Relaxed structures from a DFT study of interstitial Mn in Si2CN4 (Aea2)

They can include metastable forms and reference structures, such as a clean host or a free molecule. Learned potentials proposed many of the starting structures, and made any amorphous part.

A periodic cell (C24MnN96Si48, charge +1, atomic moments summing to 3.9 μB), relaxed in r2SCAN:
169
Lattice="0 -13.9259 0 0 0 -14.5487 10.9346 -6.963 -7.2743" pbc="T T T"
N 10.928 -19.813 -21.63
N 10.267 -17.163 -21.083
Si 7.657 -18.041 -19.409
Si 10.413 -16.785 -19.414
Si 8.77 -9.74 -19.411
N 10.829 -15.167 -19.169
C 8.227 -6.925 -19.171
N 8.457 -8.109 -19.132
N 7.995 -5.744 -19.139
N 8.89 -17.091 -18.66
N 7.535 -10.688 -18.66
N 10.271 -10.149 -18.655
Si 8.727 -16.709 -16.991
Si 7.7 -11.061 -16.989
Si 4.932 -9.771 -16.965
Si 10.425 -9.76 -16.983
Si 6.002 -4.131 -16.986
C 8.216 -13.885 -16.763
N 10.843 -8.139 -16.762
N 8.332 -15.086 -16.729
N 8.091 -12.686 -16.736
C 5.429 -6.946 -16.714
N 5.626 -5.755 -16.715
N 5.22 -8.133 -16.649
N 7.507 -17.674 -16.227
N 10.241 -17.059 -16.235
N 6.179 -10.72 -16.232
N 3.431 -10.232 -16.218
N 8.905 -10.084 -16.229
N 4.77 -3.163 -16.228
Si 4.893 -16.718 -14.563
Si 10.396 -16.693 -14.56
Si 0.505 -11.245 -14.551
Si 6.047 -11.087 -14.561
Si 8.752 -9.716 -14.555
Si 2.186 -4.307 -14.56
Si 7.657 -18.011 -14.549
Si 3.245 -9.902 -14.541
Mn 2.272 -15.113 -14.353
N 10.757 -15.068 -14.303
N 4.886 -15.019 -14.309
C 0.502 -14.002 -14.348
C 5.369 -13.894 -14.345
C 10.92 -13.875 -14.299
N 5.764 -12.764 -14.332
N 2.809 -8.288 -14.256
N 8.385 -8.087 -14.303
C 2.745 -7.089 -14.301
C 8.17 -6.901 -14.301
N 2.694 -5.878 -14.284
N 0.257 -1.34 -14.298
N 7.943 -5.717 -14.237
N 6.146 -17.581 -13.793
N 8.883 -17.059 -13.802
N 2.057 -10.917 -13.791
N 7.535 -10.69 -13.798
N 4.776 -10.207 -13.799
N 10.259 -10.074 -13.795
N 0.673 -3.966 -13.799
N 3.344 -3.199 -13.826
Si 8.736 -16.699 -12.121
N 2.767 -15.13 -12.138
Si 2.205 -11.127 -12.087
Si 7.694 -11.049 -12.117
Si 4.938 -9.764 -12.139
Si 10.423 -9.739 -12.114
Si 0.52 -4.216 -12.097
Si 5.994 -4.093 -12.128
Si 3.235 -2.869 -12.111
N 5.277 -8.115 -11.959
C 5.44 -6.92 -11.963
N 8.373 -15.069 -11.86
C 2.699 -13.936 -11.87
C 8.222 -13.872 -11.888
N 8.064 -12.677 -11.861
N 5.592 -5.721 -11.928
N 10.84 -8.129 -11.82
C 0.025 -7.01 -11.839
N 2.606 -12.756 -11.685
N 0.165 -5.816 -11.717
N 7.5 -17.656 -11.377
N 10.244 -17.092 -11.377
N 0.684 -10.791 -11.365
N 6.172 -10.695 -11.376
N 3.424 -10.135 -11.382
N 8.903 -10.076 -11.368
N 2.04 -3.815 -11.355
N 4.757 -3.133 -11.381
Si 7.661 -18.043 -9.703
Si 10.427 -16.786 -9.692
Si 4.926 -16.697 -9.696
Si 0.524 -11.091 -9.675
Si 6.021 -11.057 -9.699
Si 3.274 -9.758 -9.703
Si 8.767 -9.744 -9.681
Si 2.206 -4.137 -9.665
N 5.259 -15.061 -9.487
C 0.02 -13.903 -9.451
C 5.465 -13.873 -9.486
N 2.901 -8.131 -9.472
N 7.981 -5.756 -9.483
N 10.868 -15.182 -9.392
N 0.142 -12.705 -9.357
N 5.66 -12.686 -9.44
N 8.474 -8.114 -9.356
C 2.751 -6.937 -9.449
C 8.231 -6.934 -9.444
N 2.607 -5.742 -9.367
N 6.151 -17.652 -8.955
N 8.901 -17.104 -8.954
N 2.051 -10.718 -8.956
N 7.531 -10.7 -8.951
N 4.792 -10.102 -8.957
N 3.411 -3.127 -8.952
N 10.271 -10.179 -8.948
N 0.686 -3.773 -8.941
Si 8.761 -16.732 -7.278
Si 2.212 -11.057 -7.276
Si 7.697 -11.072 -7.277
Si 10.468 -9.836 -7.273
Si 4.957 -9.731 -7.282
Si 0.528 -4.104 -7.261
Si 5.993 -4.09 -7.275
Si 3.262 -2.764 -7.272
N 2.884 -15.068 -7.01
N 8.453 -15.085 -7.022
C 2.732 -13.872 -7.032
C 8.262 -13.893 -7.044
N 2.578 -12.678 -6.991
N 8.081 -12.699 -7.009
N 5.33 -8.106 -7.022
C 5.47 -6.909 -7.049
N 0.146 -5.719 -6.958
N 5.608 -5.711 -7.018
N 7.507 -17.654 -6.528
N 0.69 -10.688 -6.544
N 6.179 -10.701 -6.534
N 3.438 -10.094 -6.536
N 8.926 -10.088 -6.541
N 2.05 -3.741 -6.529
N 4.778 -3.116 -6.521
Si 0.53 -11.067 -4.878
Si 6.02 -11.056 -4.859
Si 3.281 -9.736 -4.86
Si 2.207 -4.118 -4.861
Si 4.931 -16.686 -4.843
C 0.037 -13.895 -4.62
C 5.473 -13.874 -4.595
N 0.183 -12.7 -4.627
N 5.662 -12.685 -4.588
N 2.91 -8.116 -4.583
C 2.765 -6.921 -4.615
N 2.628 -5.723 -4.582
N 5.279 -15.065 -4.535
N 6.144 -17.667 -4.103
N 2.046 -10.703 -4.126
N 4.79 -10.105 -4.098
N 0.69 -3.783 -4.107
N 3.401 -3.115 -4.1
Si 2.198 -11.115 -2.475
N 2.614 -12.789 -2.384
Si 0.522 -4.196 -2.447
Si 3.243 -2.86 -2.422
C 2.708 -13.969 -2.245
C 0.034 -7.02 -2.192
N 0.146 -5.819 -2.204
N 2.778 -15.169 -1.953
N 0.697 -10.837 -1.683
N 2.05 -3.867 -1.675

A periodic cell (C24MnN96Si48, charge -1, atomic moments summing to 3.6 μB), relaxed in r2SCAN:
169
Lattice="0 -13.9259 0 0 0 -14.5487 10.9346 -6.963 -7.2743" pbc="T T T"
N 10.808 -8.163 -21.501
N 10.246 -17.103 -21.071
Si 7.675 -18.09 -19.4
Si 10.402 -16.755 -19.396
Si 8.732 -9.802 -19.406
C 8.203 -6.984 -19.165
N 10.772 -15.129 -19.122
N 8.356 -8.179 -19.124
N 8.049 -5.789 -19.132
N 7.509 -10.77 -18.655
N 10.252 -10.155 -18.659
N 6.165 -17.732 -18.635
N 8.891 -17.125 -18.642
Si 8.734 -16.77 -16.967
Si 7.666 -11.129 -16.981
Si 4.923 -9.812 -16.983
Si 10.408 -9.795 -16.987
Si 6.01 -4.175 -16.96
N 8.314 -15.155 -16.703
C 8.171 -13.957 -16.739
N 8.021 -12.761 -16.716
N 5.289 -8.183 -16.717
N 10.762 -8.163 -16.728
C 5.46 -6.991 -16.735
C 10.917 -6.968 -16.747
N 5.63 -5.797 -16.689
N 7.539 -17.77 -16.207
N 10.255 -17.096 -16.224
N 6.155 -10.761 -16.226
N 3.41 -10.17 -16.235
N 8.897 -10.174 -16.241
N 4.794 -3.194 -16.224
Si 4.941 -16.742 -14.553
Si 0.521 -11.116 -14.552
Si 3.257 -9.794 -14.563
Si 8.749 -9.767 -14.576
Si 2.201 -4.148 -14.559
Si 7.692 -18.056 -14.515
Si 10.415 -16.719 -14.549
Si 6.012 -11.096 -14.542
N 8.338 -8.111 -14.473
N 5.314 -15.115 -14.287
N 10.784 -15.09 -14.309
C 5.488 -13.921 -14.306
C 10.932 -13.894 -14.325
N 0.158 -12.734 -14.262
N 5.665 -12.729 -14.264
N 2.885 -8.165 -14.311
C 2.733 -6.97 -14.329
C 8.217 -6.93 -14.301
N 2.585 -5.774 -14.284
C 0.003 -0.004 -14.287
N 8.091 -5.738 -14.056
N 6.163 -17.702 -13.799
N 8.89 -17.041 -13.799
N 2.042 -10.753 -13.803
N 7.517 -10.687 -13.799
N 4.774 -10.144 -13.806
N 10.248 -10.099 -13.811
N 0.691 -3.792 -13.808
N 3.429 -3.184 -13.804
Si 8.748 -16.666 -12.116
Si 2.199 -11.116 -12.129
Si 7.716 -11.011 -12.112
Si 4.926 -9.776 -12.13
Si 10.462 -9.655 -12.126
Si 0.539 -4.153 -12.135
Si 6.018 -4.126 -12.122
Si 3.273 -2.828 -12.128
N 10.772 -19.638 -11.892
N 2.894 -15.13 -11.862
C 2.732 -13.937 -11.893
C 8.206 -13.85 -11.882
N 2.571 -12.743 -11.864
N 8.084 -12.652 -11.859
N 5.224 -8.127 -11.891
C 0.002 -6.973 -11.886
C 10.451 -6.997 -11.9
C 5.457 -6.947 -11.894
N 0.167 -5.779 -11.86
N 5.696 -5.764 -11.851
N 8.32 -15.054 -11.85
Mn 8.77 -6.092 -11.52
N 7.557 -17.714 -11.394
N 10.271 -16.996 -11.38
N 0.689 -10.755 -11.372
N 6.174 -10.696 -11.382
N 3.421 -10.158 -11.374
N 8.91 -10.014 -11.386
N 2.057 -3.797 -11.38
N 4.793 -3.177 -11.377
C 8.3 -7.015 -9.855
Si 7.706 -18.117 -9.674
Si 4.951 -16.743 -9.696
Si 10.408 -16.709 -9.691
Si 0.532 -11.113 -9.696
Si 6.024 -11.088 -9.709
Si 3.268 -9.799 -9.696
Si 8.718 -9.661 -9.684
Si 2.212 -4.15 -9.7
N 5.306 -15.109 -9.461
C 5.465 -13.914 -9.496
N 5.619 -12.719 -9.481
C 2.727 -6.977 -9.467
N 10.802 -15.099 -9.362
N 0.131 -12.735 -9.436
N 2.875 -8.174 -9.438
N 2.573 -5.782 -9.439
N 8.093 -5.774 -9.433
N 8.281 -8.122 -9.192
N 6.171 -17.701 -8.957
N 8.887 -17.066 -8.952
N 7.541 -10.765 -8.974
N 4.786 -10.142 -8.954
N 10.251 -10.103 -8.955
N 0.7 -3.778 -8.955
N 3.435 -3.189 -8.952
N 2.05 -10.77 -8.949
Si 8.731 -16.739 -7.274
Si 2.184 -11.121 -7.264
Si 7.678 -11.102 -7.299
Si 4.934 -9.788 -7.276
Si 10.402 -9.769 -7.283
Si 6.016 -4.164 -7.288
Si 0.527 -4.109 -7.27
Si 3.281 -2.826 -7.272
N 2.958 -15.118 -7.034
N 8.354 -15.12 -6.975
C 2.726 -13.937 -7.031
C 8.195 -13.925 -7.024
N 2.515 -12.751 -6.99
N 8.032 -12.732 -7.003
N 5.275 -8.164 -6.988
C 5.465 -6.975 -7.038
N 5.627 -5.78 -7.01
N 0.144 -5.736 -7.013
N 7.519 -17.715 -6.52
N 6.159 -10.752 -6.536
N 0.681 -10.727 -6.524
N 3.42 -10.168 -6.528
N 8.899 -10.161 -6.523
N 2.051 -3.78 -6.529
N 4.793 -3.203 -6.525
Si 5.995 -11.125 -4.865
Si 3.239 -9.816 -4.852
Si 2.188 -4.154 -4.85
Si 4.943 -16.773 -4.849
Si 0.471 -11.151 -4.848
N 0.168 -1.138 -4.73
N 5.318 -15.145 -4.58
C 5.472 -13.95 -4.623
N 5.63 -12.755 -4.603
N 2.866 -8.187 -4.582
C 2.711 -6.99 -4.624
N 2.555 -5.794 -4.608
N 2.024 -10.799 -4.113
N 4.767 -10.169 -4.108
N 0.676 -3.791 -4.112
N 3.433 -3.214 -4.1
Si 2.18 -11.139 -2.437
Si 0.512 -4.117 -2.435
Si 3.272 -2.834 -2.431
C 2.729 -13.949 -2.185
N 2.921 -15.138 -2.148
N 2.558 -12.756 -2.142
C 0.005 -6.939 -2.145
N 0.147 -5.743 -2.131
N 0.677 -10.75 -1.678
N 2.049 -3.793 -1.684

A periodic cell (C24MnN96Si48, charge -3, atomic moments summing to 2 μB), relaxed in r2SCAN:
169
Lattice="0 -13.9259 0 0 0 -14.5487 10.9346 -6.963 -7.2743" pbc="T T T"
N 10.765 -19.71 -21.516
N 10.265 -17.049 -21.089
Si 7.663 -18.059 -19.407
Si 10.429 -16.759 -19.41
Si 8.767 -9.75 -19.42
C 8.209 -6.944 -19.162
N 10.767 -15.126 -19.088
C 10.929 -13.931 -19.111
N 8.374 -8.137 -19.111
N 8.003 -5.757 -19.122
N 8.891 -17.103 -18.657
N 7.528 -10.714 -18.662
N 10.256 -10.142 -18.642
Si 8.735 -16.752 -16.983
Si 7.685 -11.098 -16.995
Si 4.917 -9.824 -16.954
Si 10.419 -9.776 -16.976
Si 5.988 -4.158 -16.981
C 8.218 -13.926 -16.761
N 8.089 -12.727 -16.763
N 8.352 -15.123 -16.7
N 5.289 -8.188 -16.676
N 10.779 -8.152 -16.692
C 5.475 -6.996 -16.731
N 5.668 -5.805 -16.727
N 2.825 -15.17 -16.268
N 7.516 -17.724 -16.232
N 10.248 -17.103 -16.229
N 6.174 -10.774 -16.228
N 3.42 -10.23 -16.234
N 8.899 -10.142 -16.224
N 4.779 -3.21 -16.236
C 2.584 -13.865 -16.07
Si 7.671 -18.066 -14.552
Si 4.906 -16.804 -14.562
Si 10.403 -16.741 -14.557
Si 6.019 -11.165 -14.554
Si 3.231 -9.907 -14.559
Si 2.184 -4.252 -14.557
Si 0.47 -11.242 -14.535
Si 8.742 -9.785 -14.55
N 10.76 -15.105 -14.3
Mn 2.232 -14.503 -14.3
C 5.492 -13.989 -14.309
C 0.489 -13.884 -14.267
N 5.783 -12.816 -14.31
N 2.923 -8.265 -14.279
N 8.372 -8.157 -14.286
C 2.705 -7.082 -14.325
C 8.218 -6.961 -14.317
N 2.49 -5.897 -14.309
N 8.065 -5.767 -14.29
N 5.258 -15.17 -14.249
N 0.01 -1.197 -14.218
N 6.163 -17.729 -13.803
N 8.89 -17.099 -13.801
N 2.018 -10.839 -13.811
N 7.523 -10.74 -13.795
N 4.772 -10.241 -13.807
N 10.253 -10.139 -13.792
N 0.673 -3.88 -13.808
N 3.447 -3.357 -13.803
C 2.567 -13.847 -12.532
N 2.746 -15.121 -12.165
Si 3.21 -2.751 -12.178
Si 8.73 -16.743 -12.119
Si 2.216 -11.247 -12.134
Si 7.674 -11.087 -12.114
Si 4.909 -9.814 -12.146
Si 10.416 -9.775 -12.112
Si 0.541 -4.156 -12.125
Si 5.969 -4.133 -12.124
N 8.36 -15.107 -11.877
C 8.205 -13.911 -11.888
N 5.299 -8.168 -11.944
N 10.8 -8.153 -11.865
C 5.455 -6.972 -11.934
N 5.617 -5.776 -11.872
N 8.056 -12.715 -11.846
N 0.147 -5.773 -11.78
N 2.622 -12.807 -11.732
N 7.495 -17.694 -11.376
N 10.239 -17.11 -11.373
N 0.698 -10.758 -11.373
N 6.159 -10.732 -11.368
N 3.406 -10.147 -11.393
N 8.895 -10.12 -11.371
N 2.051 -3.799 -11.372
N 4.753 -3.16 -11.389
Si 7.658 -18.049 -9.695
Si 10.437 -16.792 -9.681
Si 4.913 -16.714 -9.726
Si 0.543 -11.113 -9.712
Si 6.008 -11.085 -9.692
Si 3.26 -9.785 -9.731
Si 8.766 -9.762 -9.682
Si 2.21 -4.131 -9.708
C 10.913 -13.951 -9.481
C 5.454 -13.897 -9.469
N 2.909 -8.147 -9.453
C 2.746 -6.952 -9.463
C 8.192 -6.946 -9.466
N 7.982 -5.759 -9.458
N 10.792 -15.15 -9.435
N 5.28 -15.089 -9.446
C 0.007 -13.92 -9.443
N 0.14 -12.724 -9.373
N 5.656 -12.71 -9.41
N 8.362 -8.139 -9.445
N 2.587 -5.757 -9.402
N 6.142 -17.666 -8.951
N 8.886 -17.096 -8.955
N 4.776 -10.124 -8.953
N 2.043 -10.719 -8.943
N 7.523 -10.718 -8.949
N 10.265 -10.134 -8.944
N 0.699 -3.774 -8.936
N 3.42 -3.163 -8.94
Si 8.753 -16.73 -7.275
Si 2.206 -11.074 -7.274
Si 7.7 -11.065 -7.271
Si 4.934 -9.754 -7.278
Si 10.488 -9.679 -7.256
Si 0.55 -4.128 -7.261
Si 5.992 -4.095 -7.272
Si 3.267 -2.794 -7.269
C 8.189 -13.901 -7.056
C 5.454 -6.922 -7.056
N 2.888 -15.092 -7.017
N 8.331 -15.098 -7.043
C 2.734 -13.897 -7.044
N 2.581 -12.702 -7.013
N 8.034 -12.705 -7.012
N 5.294 -8.117 -7.035
C 0.005 -6.951 -7.041
N 0.184 -5.759 -6.997
N 5.606 -5.727 -7.02
N 7.508 -17.681 -6.528
N 0.693 -10.72 -6.525
N 6.168 -10.701 -6.53
N 3.426 -10.115 -6.516
N 8.919 -10.111 -6.536
N 2.055 -3.754 -6.503
N 4.773 -3.142 -6.503
Si 6.012 -11.073 -4.857
Si 4.917 -16.708 -4.814
Si 0.54 -11.096 -4.847
Si 3.253 -9.781 -4.825
Si 2.223 -4.1 -4.813
N 0.114 -12.72 -4.658
N 5.358 -15.096 -4.571
C 0.004 -13.918 -4.636
C 5.494 -13.898 -4.612
N 5.666 -12.706 -4.616
N 2.909 -8.132 -4.584
C 2.769 -6.933 -4.608
N 2.638 -5.732 -4.584
N 6.142 -17.705 -4.105
N 2.041 -10.75 -4.094
N 4.784 -10.129 -4.098
N 0.686 -3.792 -4.096
N 3.398 -3.088 -4.061
N 2.603 -12.897 -2.401
Si 2.207 -11.289 -2.419
Si 0.526 -4.161 -2.411
Si 3.211 -2.722 -2.336
N 0.086 -5.787 -2.207
N 0.688 -10.81 -1.676
N 2.059 -3.888 -1.689

A periodic cell (C24MnN96Si48, charge -2, atomic moments summing to 2.9 μB), relaxed in r2SCAN:
169
Lattice="0 -13.9259 0 0 0 -14.5487 10.9346 -6.963 -7.2743" pbc="T T T"
N 10.71 -19.724 -21.594
N 10.263 -17.068 -21.088
Si 7.66 -18.039 -19.411
Si 10.427 -16.765 -19.409
Si 8.766 -9.741 -19.413
C 8.217 -6.927 -19.173
N 10.79 -15.135 -19.102
N 8.419 -8.115 -19.121
N 7.988 -5.745 -19.144
N 8.892 -17.095 -18.657
N 7.524 -10.692 -18.664
N 10.259 -10.147 -18.647
Si 8.73 -16.749 -16.981
Si 7.687 -11.097 -17
Si 10.419 -9.777 -16.976
Si 5.997 -4.169 -16.987
Si 4.91 -9.83 -16.95
C 8.213 -13.926 -16.775
N 8.095 -12.726 -16.795
N 5.677 -5.818 -16.755
N 8.337 -15.124 -16.7
N 10.79 -8.153 -16.713
C 5.46 -7.005 -16.731
N 5.247 -8.191 -16.65
N 7.517 -17.728 -16.231
N 10.246 -17.097 -16.23
N 2.844 -15.185 -16.235
N 6.173 -10.779 -16.233
N 3.416 -10.265 -16.23
N 8.9 -10.142 -16.224
N 4.783 -3.226 -16.233
C 2.599 -13.887 -16.102
Si 7.682 -18.083 -14.553
Si 4.928 -16.833 -14.559
Si 10.398 -16.734 -14.557
Si 0.46 -11.236 -14.554
Si 6.017 -11.182 -14.561
Si 3.224 -9.94 -14.556
Si 2.187 -4.279 -14.565
Si 8.736 -9.795 -14.548
N 10.745 -15.1 -14.303
Mn 2.186 -14.638 -14.306
C 5.513 -14.017 -14.321
C 0.407 -13.88 -14.325
N 5.769 -12.838 -14.337
N 2.888 -8.301 -14.27
N 8.362 -8.17 -14.28
C 2.68 -7.117 -14.33
C 8.226 -6.973 -14.318
N 2.467 -5.929 -14.33
N 8.092 -5.776 -14.295
N 0.101 -1.224 -14.286
N 5.297 -15.203 -14.249
N 6.17 -17.764 -13.8
N 8.887 -17.1 -13.8
N 2.009 -10.891 -13.815
N 7.519 -10.763 -13.798
N 4.762 -10.271 -13.808
N 10.252 -10.141 -13.795
N 0.681 -3.875 -13.806
N 3.454 -3.386 -13.811
C 2.58 -13.849 -12.524
N 2.786 -15.131 -12.296
Si 4.907 -9.825 -12.153
Si 3.231 -2.789 -12.188
Si 8.73 -16.743 -12.12
Si 2.206 -11.255 -12.128
Si 7.678 -11.092 -12.113
Si 10.417 -9.776 -12.118
Si 0.541 -4.163 -12.121
Si 5.98 -4.154 -12.117
N 5.28 -8.175 -11.975
N 8.37 -15.107 -11.872
C 8.213 -13.912 -11.88
N 10.819 -8.16 -11.856
C 5.449 -6.981 -11.929
N 8.063 -12.715 -11.831
C 0.016 -6.978 -11.841
N 0.173 -5.783 -11.779
N 5.62 -5.788 -11.832
N 2.614 -12.83 -11.727
N 7.499 -17.696 -11.372
N 10.243 -17.107 -11.376
N 0.685 -10.787 -11.377
N 6.161 -10.732 -11.373
N 3.402 -10.175 -11.398
N 8.895 -10.114 -11.372
N 2.047 -3.776 -11.369
N 4.76 -3.161 -11.396
Si 7.657 -18.037 -9.69
Si 10.44 -16.793 -9.689
Si 4.913 -16.703 -9.729
Si 0.534 -11.115 -9.704
Si 6.008 -11.073 -9.693
Si 3.257 -9.785 -9.737
Si 8.767 -9.749 -9.688
Si 2.213 -4.13 -9.702
N 5.248 -15.068 -9.48
C 10.928 -13.962 -9.48
C 5.453 -13.881 -9.474
N 2.9 -8.145 -9.496
C 2.745 -6.95 -9.487
C 8.208 -6.93 -9.451
N 10.837 -15.164 -9.422
C 0.007 -13.92 -9.441
N 0.137 -12.724 -9.36
N 5.679 -12.7 -9.394
N 8.425 -8.116 -9.424
N 2.594 -5.755 -9.415
N 7.962 -5.751 -9.439
N 8.893 -17.087 -8.955
N 7.523 -10.694 -8.95
N 4.773 -10.114 -8.957
N 6.145 -17.636 -8.947
N 2.04 -10.719 -8.948
N 10.27 -10.144 -8.95
N 0.699 -3.777 -8.938
N 3.419 -3.154 -8.943
Si 8.755 -16.713 -7.279
Si 2.207 -11.067 -7.276
Si 7.698 -11.045 -7.274
Si 4.929 -9.733 -7.283
Si 10.48 -9.725 -7.271
Si 0.553 -4.13 -7.26
Si 5.988 -4.074 -7.27
Si 3.262 -2.779 -7.269
N 8.365 -15.073 -7.056
C 8.211 -13.876 -7.057
C 5.447 -6.899 -7.061
N 2.873 -15.083 -7.021
C 2.729 -13.886 -7.044
N 2.585 -12.691 -7.008
N 8.054 -12.68 -7.001
N 5.282 -8.094 -7.046
C 0.006 -6.948 -7.037
N 0.202 -5.76 -6.986
N 5.604 -5.705 -7.021
N 7.505 -17.65 -6.529
N 0.692 -10.714 -6.529
N 6.172 -10.675 -6.535
N 3.424 -10.103 -6.517
N 8.923 -10.084 -6.538
N 2.057 -3.749 -6.503
N 4.772 -3.116 -6.501
Si 0.535 -11.1 -4.857
Si 6.01 -11.054 -4.864
Si 4.918 -16.688 -4.813
Si 3.248 -9.777 -4.826
Si 2.225 -4.104 -4.818
N 0.107 -12.725 -4.668
C 0.007 -13.924 -4.641
C 5.486 -13.879 -4.61
N 5.671 -12.689 -4.633
N 2.875 -8.135 -4.578
C 2.761 -6.933 -4.604
N 2.655 -5.73 -4.577
N 5.332 -15.073 -4.545
N 6.143 -17.686 -4.104
N 2.041 -10.764 -4.101
N 4.78 -10.119 -4.097
N 0.685 -3.802 -4.102
N 3.395 -3.081 -4.061
N 2.598 -12.917 -2.407
Si 2.205 -11.296 -2.433
Si 0.527 -4.177 -2.424
Si 3.229 -2.756 -2.34
N 0.075 -5.795 -2.211
N 0.682 -10.836 -1.689
N 2.056 -3.893 -1.692

A periodic cell (C24MnN96Si48, atomic moments summing to 3.1 μB), relaxed in r2SCAN with forces of up to 0.11 eV/Å left:
169
Lattice="0 -13.9259 0 0 0 -14.5487 10.9346 -6.963 -7.2743" pbc="T T T"
N 10.809 -8.098 -21.397
N 10.247 -17.045 -21.06
Si 7.688 -18.075 -19.403
Si 10.405 -16.725 -19.373
Si 8.726 -9.774 -19.392
N 10.794 -15.113 -19.066
N 8.328 -8.164 -19.061
C 8.213 -6.966 -19.139
N 8.088 -5.767 -19.146
N 7.51 -10.767 -18.655
N 10.241 -10.157 -18.651
N 8.89 -17.099 -18.637
Si 8.737 -16.765 -16.957
Si 7.662 -11.133 -16.981
Si 4.928 -9.807 -16.976
Si 10.408 -9.819 -16.977
Si 6.008 -4.171 -16.98
N 8.374 -15.144 -16.664
C 8.198 -13.952 -16.721
N 8.022 -12.76 -16.715
N 5.276 -8.18 -16.695
N 10.783 -8.198 -16.684
C 5.462 -6.99 -16.737
C 10.933 -7.004 -16.738
N 5.644 -5.799 -16.718
N 7.516 -17.738 -16.219
N 10.25 -17.144 -16.21
N 6.147 -10.769 -16.225
N 3.408 -10.175 -16.222
N 8.887 -10.173 -16.235
N 4.788 -3.21 -16.222
Si 8.731 -9.808 -14.565
Si 2.187 -4.124 -14.563
Si 7.674 -18.093 -14.543
Si 4.947 -16.772 -14.544
Si 10.409 -16.786 -14.536
Si 0.504 -11.072 -14.528
Si 5.992 -11.123 -14.545
Si 3.263 -9.782 -14.548
N 0.072 -12.69 -14.431
C 2.728 -6.957 -14.353
N 10.853 -15.18 -14.26
N 5.343 -15.148 -14.292
C 5.483 -13.95 -14.316
N 5.623 -12.752 -14.283
N 2.901 -8.151 -14.313
N 8.384 -8.175 -14.307
C 8.226 -6.981 -14.319
N 2.554 -5.764 -14.348
N 8.08 -5.784 -14.269
N 6.157 -17.748 -13.792
N 8.882 -17.106 -13.799
N 7.506 -10.751 -13.801
N 2.029 -10.731 -13.801
N 4.768 -10.159 -13.796
N 10.248 -10.18 -13.819
N 0.675 -3.762 -13.822
N 3.426 -3.189 -13.801
Si 10.393 -9.774 -12.159
Si 8.723 -16.71 -12.132
Si 2.188 -11.125 -12.129
Si 7.676 -11.076 -12.117
Si 4.923 -9.798 -12.117
Si 6.023 -4.168 -12.108
Si 0.53 -4.13 -12.15
Si 3.282 -2.832 -12.123
N 10.782 -8.107 -12.018
N 8.335 -15.089 -11.887
C 2.734 -13.945 -11.906
C 8.208 -13.89 -11.896
N 2.541 -12.756 -11.909
N 5.253 -8.163 -11.882
C 0.014 -6.956 -11.876
C 5.483 -6.982 -11.868
N 0.176 -5.764 -11.897
C 10.9 -20.856 -11.843
N 2.943 -15.13 -11.839
N 8.085 -12.693 -11.845
N 5.698 -5.796 -11.808
N 7.532 -17.693 -11.372
N 10.247 -17.029 -11.373
N 0.679 -10.763 -11.37
N 6.153 -10.748 -11.372
N 3.41 -10.175 -11.369
N 8.889 -10.089 -11.389
N 2.048 -3.789 -11.388
N 4.791 -3.21 -11.372
Si 7.734 -18.055 -9.694
Si 4.963 -16.782 -9.695
Si 10.387 -16.624 -9.702
Si 0.526 -11.146 -9.698
Si 6.015 -11.121 -9.695
Si 3.253 -9.824 -9.689
Si 8.695 -9.664 -9.709
Si 2.209 -4.178 -9.718
N 8.14 -8.073 -9.564
C 5.509 -13.961 -9.461
N 5.68 -12.766 -9.453
C 2.726 -7.004 -9.476
C 8.675 -6.931 -9.459
N 2.578 -5.807 -9.473
N 5.344 -15.157 -9.411
N 10.858 -15.035 -9.426
N 0.153 -12.771 -9.45
N 2.873 -8.2 -9.42
N 8.408 -5.664 -9.437
Mn 10.398 -19.847 -9.138
N 6.185 -17.772 -8.961
N 7.522 -10.712 -8.958
N 10.238 -10.011 -8.964
N 0.694 -3.829 -8.959
N 3.439 -3.226 -8.958
N 8.872 -16.959 -8.948
N 2.036 -10.797 -8.933
N 4.766 -10.188 -8.947
C 10.789 -6.969 -7.407
Si 8.723 -16.68 -7.253
Si 2.188 -11.169 -7.256
Si 7.683 -11.063 -7.283
Si 4.916 -9.812 -7.276
Si 10.405 -9.683 -7.267
Si 0.538 -4.191 -7.284
Si 6.031 -4.188 -7.281
Si 3.277 -2.874 -7.282
N 2.899 -15.176 -7.009
C 2.736 -13.983 -7.026
C 8.205 -13.882 -6.996
N 2.565 -12.79 -6.971
N 8.075 -12.686 -7.018
N 5.252 -8.183 -7.004
C 0.033 -7.016 -7.035
C 5.482 -7 -7.037
N 0.156 -5.817 -7.022
N 5.702 -5.815 -6.997
N 8.336 -15.079 -6.905
N 7.533 -17.704 -6.53
N 0.655 -10.847 -6.498
N 6.153 -10.754 -6.529
N 3.399 -10.181 -6.52
N 8.883 -10.088 -6.525
N 2.052 -3.834 -6.531
N 4.792 -3.234 -6.541
Si 4.951 -16.775 -4.871
Si 5.997 -11.128 -4.857
Si 3.259 -9.795 -4.852
Si 0.501 -11.103 -4.803
Si 2.194 -4.154 -4.846
N 5.334 -15.149 -4.626
C 5.475 -13.951 -4.636
N 5.612 -12.754 -4.585
N 2.885 -8.17 -4.584
C 2.701 -6.978 -4.592
N 2.508 -5.787 -4.536
N 0.071 -12.703 -4.271
N 6.165 -17.734 -4.105
N 2.037 -10.764 -4.094
N 4.771 -10.163 -4.102
N 0.692 -3.719 -4.103
N 3.437 -3.203 -4.112
Si 2.177 -11.105 -2.42
Si 0.502 -4.041 -2.421
Si 3.293 -2.825 -2.44
N 3.005 -15.09 -2.213
C 2.711 -13.927 -2.19
C 0.008 -6.865 -2.181
N 0.103 -5.667 -2.151
N 2.371 -12.764 -2.115
N 0.628 -10.732 -1.698
N 2.034 -3.723 -1.683
